DFT results

- potassium bismuth sulfide (P3̄m1, trigonal), (101̄0) face, slab thickness = 7.0 Å: PBEsol calculated band gap 1.73 eV; vs observed: bulk KBiS2 (R-3m): band gap = 1.55 eV (powder, diffuse reflectance)
- Sr2PtI, (010) film, about 9 Å thick (on the ordered crystal's own axes): PBEsol calculated band gap 0.00 eV
- AuCoO2 (R-3m), (11-20) surface, 7.2 Å film: HSE06 calculated band gap 0.62 eV
- Pt₂Pd₅ (C2/m, monoclinic), (001) face, slab thickness = 18.2 Å: HSE06 calculated band gap 0.00 eV
- tin monosulfide (P4/nmm, tetragonal), (100) face, slab thickness = 10.4 Å: HISS calculated band gap 0.87 eV; vs observed: bulk SnS (orthorhombic distorted rocksalt): band gap = 1.1 eV
- V₄W₃Cr (P4/mmm, tetragonal), (110) face, slab thickness = 6.4 Å: HISS calculated band gap 0.00 eV
- VMo₄Ge₃ (I4/mcm, tetragonal), (101) face, slab thickness = 4.3 Å: HSE06 calculated band gap 0.00 eV
- Ta2NbW3Mo6 (Immm), (001) surface, 13.4 Å film: HSE06 calculated band gap 0.00 eV
- Fe₂Bi₃SbF₁₆ (Cm, monoclinic): r2SCAN calculated band gap 0.97 eV
- Sc5Si3 (I4/mcm), (101) surface, 4.8 Å film: HSE06 calculated band gap 0.00 eV; vs observed: bulk Sc5Si3 (P63/mcm): band gap = 0 eV (metallic, no gap)
- Ge₄Se₅O₃ (P1, triclinic): r2SCAN calculated band gap 1.83 eV
- BaCo2B2 (I4/mmm), (100) surface, 12.6 Å film: HSE06 calculated band gap 0.00 eV
- Ta₂NbP, film, in (010) orientation,, film thickness ~14 Å, plane indexed on the ordered lattice, V replacing the outermost Nb atoms: HSE06 calculated band gap 0.00 eV
- Zr₃AlN, film, in (110) orientation,, ~10 Å thick: PBEsol calculated band gap 0.00 eV
- LiC₂HO₂ (P1̄, triclinic): HSE12 calculated band gap 4.98 eV
- HfSnS₃Se (Imm2, orthorhombic): r2SCAN+SOC calculated band gap 0.49 eV